First-principles data

At the GGA-PBE level, Li5SbO5 [No. 12] (+3% uniaxial strain parallel to [001]) (remark: doubtful) shows a hole effective mass (harmonic mean over directions) of 2.224 m_0.
According to optB88-vdW, Mg4VN4 [P-43m] (remark: doubtful: it includes the strain energy of another functional's geometry) has an enthalpy of formation of -0.73 eV/atom.
At the HSE level, Cr2SSe [P3m1] (on the lattice of Mn2SSe) shows a calculated band gap of 0.00 eV.
According to GGA-PBE, PdPtSi2 [No. 11] (sheared by +2.25% between the [010] and [001] axes) has a density of states N(E) averaged over approximately EF ± 0.2 eV of 0.254 states/eV per atom, an energy relative to the unstrained structure of 1.955 meV atom⁻¹ and a shear stress of 1.817 GPa.
At the GGA-PBE level, C15 NaPt2 [Fd-3m] shows a Hill shear modulus of 67.68 GPa, a modulus of elasticity (Hill average) of 171.8 GPa, an elastic stiffness c11 of 192.2 GPa, an elastic stiffness c12 of 90.14 GPa, an elastic stiffness c44 of 81.76 GPa and a polycrystalline Poisson's ratio ν (Hill average) of 0.269.
According to DFT-LDA, Ni5Ca [No. 191] has a density of states N(E) averaged over approximately EF ± 0.2 eV of 1.318 states/eV per atom and a highest spin moment of any atom of 0.001 Bohr magnetons.
According to LAK, VTaO5 [No. 107] (at 4 GPa) has a calculated band gap of 0.63 eV.
Experiment gives BiPO4 (P21/m) at ambient pressure a volume of 13.44 Å³/atom (diffraction). According to PET-OMAD-S (machine-learned potential), bismuth orthophosphate [No. 63] (at 6 GPa) has an average volume per atom of 12.6 Å³/atom.
According to GGA-PBEsol, CuBiSrS3 [No. 63] has an average volume per atom of 21.9 Å³/atom.
According to GGA-PBEsol, InAgAsCl [No. 160] has an enthalpy of formation of -0.29 eV/atom.
At the EAM (force field) level, 4H-Cu [P63/mmc] (remark: without LO-TO splitting) shows a highest phonon wavenumber at q = 0 (without LO–TO splitting) of 269 1/cm.
According to GGA-PBEsol, Ta3SbO10 [No. 6] (+0.8% uniaxial strain parallel to [100]) has an a of 5.326 Å, a unit cell dimension b of 3.539 Å, a unit-cell parameter c of 12.39 Å, a D_calc of 5.861 g/cc, an average nearest-neighbour interatomic distance of 1.880 Å and a shortest O–neighbor distance in the first coordination shell of 1.823 Å.